{"formula": "Nb₃Zr₃C₂N₄", "sg": "P4mm", "case": "Pb on the Nb site (PbNb) (site 1 of 3), site fraction 1/12", "xc": "DFT (r2SCAN)", "cell length a [angstrom]": 3.214, "unit-cell edge length c [angstrom]": 13.77, "average distance from the dopant site to its 6 nearest neighbors [angstrom]": 2.422, "ΔV/V (per-atom volumes) [%]": 2.136}
{"formula": "double perovskite YBa₂SbO₆", "sg": "Fm-3m", "case": "Ti on the Y site (TiY), site fraction 1/4", "xc": "hybrid DFT (HSE06)", "cell length a [angstrom]": 8.348, "average distance from the dopant site to its 6 nearest neighbors [angstrom]": 2.123, "ΔV/V (per-atom volumes) [%]": -2.334}
{"formula": "PdBa₆N", "sg": "R-3", "case": "C on the N site (CN), site fraction 1/4", "xc": "DFT (r2SCAN)", "cell length a [angstrom]": 7.587, "unit-cell edge length c [angstrom]": 21.68, "average distance from the dopant site to its 6 nearest neighbors [angstrom]": 2.884, "ΔV/V (per-atom volumes) [%]": 1.097}
{"formula": "CuAg", "sg": "R-3m", "case": "Ni on the Cu site (NiCu) (site 2 of 3), Ni doping level: 6.67%", "xc": "DFT (r2SCAN)", "cell length a [angstrom]": 2.763, "unit-cell edge length c [angstrom]": 65.72, "average distance from the dopant site to its 12 nearest neighbors [angstrom]": 2.615, "ΔV/V (per-atom volumes) [%]": -0.315}
{"formula": "Zn₃Cu₂Ta", "sg": "P4/mmm", "xc": "DFT (r2SCAN)", "cell length a [angstrom]": 2.847, "unit-cell edge length c [angstrom]": 10.01}
{"formula": "antiperovskite Ca3SnO", "sg": "Pm-3m", "case": "Y substituting for Ca, 1 in 21", "xc": "DFT (r2SCAN)", "cell length a [angstrom]": 4.814, "average distance from the dopant site to its 2 nearest neighbors [angstrom]": 2.327, "ΔV/V (per-atom volumes) [%]": -0.226}
{"formula": "TiSn3SSe7", "sg": "Cm", "xc": "rVV10", "cell length a [angstrom]": 13.45, "b-axis lattice constant [angstrom]": 7.706, "unit-cell edge length c [angstrom]": 13.66}
{"formula": "Sr2RhNi3Sb4", "sg": "C222", "case": "Co substituting for Ni (4-fold site), 1 in 9", "xc": "DFT (r2SCAN)", "remark": "doubtful: the k-mesh, or the interpolation on it, may be too coarse", "cell length a [angstrom]": 6.388, "b-axis lattice constant [angstrom]": 6.435}
{"formula": "CuAsO4", "sg": "I-4", "xc": "DFT (r2SCAN)", "cell length a [angstrom]": 5.627, "unit-cell edge length c [angstrom]": 4.830}
{"formula": "Cr₄GaCuS₈", "sg": "F-43m", "xc": "DFT (r2SCAN)", "remark": "not the ground state", "cell length a [angstrom]": 9.950, "experiment": "a = 9.92 Å (A-site-ordered spinel (breathing pyrochlore), 300 K, synchrotron powder XRD)"}
{"formula": "Pt₂FeTi", "case": "film, in (100) orientation,, thickness ≈ 8 Å, indexed as {110} in the underlying tetragonal cell", "xc": "DFT (PBEsol)", "remark": "doubtful", "cell length a [angstrom]": 3.836, "b-axis lattice constant [angstrom]": 7.621, "average nearest-neighbor distance [angstrom]": 2.628, "geometric thickness (center to center of the outermost atoms) [angstrom]": 5.803}
{"formula": "PtTeSe₄", "sg": "C2/m", "case": "Sb on the Se site (SbSe) (2-fold site), site fraction 1/24", "xc": "rVV10", "cell length a [angstrom]": 12.35, "b-axis lattice constant [angstrom]": 3.929, "unit-cell edge length c [angstrom]": 7.170, "average distance from the dopant site to its 2 nearest neighbors [angstrom]": 2.740, "ΔV/V (per-atom volumes) [%]": 0.646}
{"formula": "CdLiCsTe₂", "sg": "I-4m2", "case": "Rb on the Cs site (RbCs), site fraction 1/9", "xc": "hybrid DFT (HSE06)", "cell length a [angstrom]": 4.660, "unit-cell edge length c [angstrom]": 15.85, "average distance from the dopant site to its 8 nearest neighbors [angstrom]": 4.007, "ΔV/V (per-atom volumes) [%]": -0.493}
{"formula": "Ni₃Mn", "sg": "I4/mmm", "xc": "DFT (PBEsol)", "remark": "not the ground state", "cell length a [angstrom]": 3.496, "unit-cell edge length c [angstrom]": 7.015, "mass density [g/cc]": 8.950, "average nearest-neighbor distance [angstrom]": 2.472, "closest atom–atom distance [angstrom]": 2.472}
{"formula": "melilite-type CoCa₂Si₂O₇", "case": "Na on the Ca site (NaCa), site fraction 1/8", "xc": "DFT (r2SCAN)", "cell length a [angstrom]": 7.810, "unit-cell edge length c [angstrom]": 4.998, "average distance from the dopant site to its 8 nearest neighbors [angstrom]": 2.695, "ΔV/V (per-atom volumes) [%]": -0.250}
{"formula": "ordered In₀.₂₅Al₀.₇₅P", "sg": "Cm", "case": "Mg on the Al site (MgAl) (site 3 of 3), site fraction 1/18", "xc": "DFT (r2SCAN)", "cell length a [angstrom]": 14.65, "b-axis lattice constant [angstrom]": 3.938, "unit-cell edge length c [angstrom]": 6.849, "average distance from the dopant site to its 4 nearest neighbors [angstrom]": 2.515, "ΔV/V (per-atom volumes) [%]": 0.651}
{"formula": "RhTe₆Cl₃", "sg": "R-3c", "xc": "r2SCAN+D3(BJ)", "cell length a [angstrom]": 14.40, "unit-cell edge length c [angstrom]": 9.704, "experiment": "a = 14.248 Å (single crystal, 293 K, single-crystal X-ray diffraction)"}
{"formula": "Cd₃S₂Te", "sg": "P3m1", "xc": "hybrid DFT (HSE06)", "cell length a [angstrom]": 4.314, "unit-cell edge length c [angstrom]": 10.62, "mass density [g/cc]": 5.131, "average nearest-neighbor distance [angstrom]": 2.590, "closest atom–atom distance [angstrom]": 2.535}
{"formula": "Bi₃Ni", "sg": "Pnma", "xc": "DFT (PBEsol)", "cell length a [angstrom]": 8.799, "b-axis lattice constant [angstrom]": 4.081, "unit-cell edge length c [angstrom]": 11.33, "mass density [g/cc]": 11.20, "average nearest-neighbor distance [angstrom]": 2.688, "closest atom–atom distance [angstrom]": 2.607, "experiment": "a = 8.879, b = 4.1, c = 11.483 Å (orthorhombic Pnma, single crystal, single-crystal X-ray diffraction, on the paper's own axes), density = 10.9 g/cm³ (single crystal, X-ray density, X-ray diffraction)"}
{"formula": "Mn3Co", "sg": "P4/mmm", "xc": "DFT (r2SCAN)", "remark": "doubtful", "cell length a [angstrom]": 3.005, "unit-cell edge length c [angstrom]": 5.794}
{"formula": "Si (silicon)", "sg": "Ia-3", "xc": "DFT (PBEsol)", "cell length a [angstrom]": 6.607, "experiment": "a = 6.636 Å (powder)"}
{"formula": "cubic Cu₅Gd", "case": "Mn on the Cu site (MnCu) (6-fold site), site fraction 1/20", "xc": "DFT (PBEsol)", "cell length a [angstrom]": 6.972, "average distance from the dopant site to its 6 nearest neighbors [angstrom]": 2.463, "ΔV/V (per-atom volumes) [%]": 0.613}
{"formula": "ordered Ag₂Te₀.₅Se₂.₅", "sg": "I4/m", "case": "Bi on the Se site (BiSe) (next to 5 Ag and 1 Te), site fraction 1/15", "xc": "DFT (r2SCAN)", "cell length a [angstrom]": 8.929, "unit-cell edge length c [angstrom]": 5.630, "average distance from the dopant site to its 6 nearest neighbors [angstrom]": 2.959, "ΔV/V (per-atom volumes) [%]": 2.710}
{"formula": "AuCs₄Br₃", "sg": "Cmmm", "xc": "hybrid DFT (HSE06)", "cell length a [angstrom]": 10.45, "b-axis lattice constant [angstrom]": 14.75, "unit-cell edge length c [angstrom]": 5.211}
{"formula": "Al₄In₃N₇", "sg": "Imm2", "xc": "DFT (r2SCAN)", "cell length a [angstrom]": 3.258, "b-axis lattice constant [angstrom]": 23.46, "unit-cell edge length c [angstrom]": 4.544}
{"formula": "NbSeTe", "sg": "R3m", "xc": "r2SCAN+D3(BJ)", "cell length a [angstrom]": 3.573, "unit-cell edge length c [angstrom]": 19.89, "mass density [g/cc]": 6.787, "average nearest-neighbor distance [angstrom]": 2.663, "mean interlayer d-spacing [angstrom]": 6.629}
{"formula": "NiLa₂", "sg": "C2/m", "xc": "DFT (PBEsol)", "cell length a [angstrom]": 11.91, "b-axis lattice constant [angstrom]": 3.755, "unit-cell edge length c [angstrom]": 8.733, "mass density [g/cc]": 7.197, "average nearest-neighbor distance [angstrom]": 2.724, "cell angle beta (conventional cell) [degrees]": 127.3}
{"formula": "θ-CuAl₂", "sg": "I4/mcm", "case": "Sb on the Al site (SbAl), Sb doping level: 6.25%", "xc": "DFT (r2SCAN)", "cell length a [angstrom]": 6.028, "unit-cell edge length c [angstrom]": 4.893, "average distance from the dopant site to its 15 nearest neighbors [angstrom]": 3.004, "ΔV/V (per-atom volumes) [%]": 2.893}
{"formula": "stannite-type ZnCu₂SiTe₄", "case": "Pb on the Si site (PbSi), site fraction 1/5", "xc": "DFT (r2SCAN)", "cell length a [angstrom]": 6.013, "unit-cell edge length c [angstrom]": 12.00, "average distance from the dopant site to its 4 nearest neighbors [angstrom]": 2.878, "ΔV/V (per-atom volumes) [%]": 2.075}
{"formula": "CoTa₂", "sg": "I4/mcm", "case": "Sn on the Co site (SnCo), site fraction 1/8", "xc": "DFT (r2SCAN)", "cell length a [angstrom]": 6.182, "unit-cell edge length c [angstrom]": 4.985, "average distance from the dopant site to its 10 nearest neighbors [angstrom]": 2.733, "ΔV/V (per-atom volumes) [%]": 3.806}
{"formula": "NiTi", "sg": "P21/m", "xc": "DFT (PBEsol)", "cell length a [angstrom]": 2.887, "b-axis lattice constant [angstrom]": 3.978, "unit-cell edge length c [angstrom]": 4.717, "mass density [g/cc]": 6.682, "average nearest-neighbor distance [angstrom]": 2.494, "average distance from Ni to its 11 nearest neighbors [angstrom]": 2.595, "experiment": "a = 2.88, b = 4.115, c = 4.654 Å (B19' monoclinic martensite, 100 K, synchrotron powder XRD, on the paper's own axes), density = 6.45 g/cm³ (martensite, typical value for wire)"}
{"formula": "PdS (palladium sulfide)", "sg": "P4₂/mmc", "xc": "DFT (r2SCAN)", "cell length a [angstrom]": 3.498, "unit-cell edge length c [angstrom]": 6.165}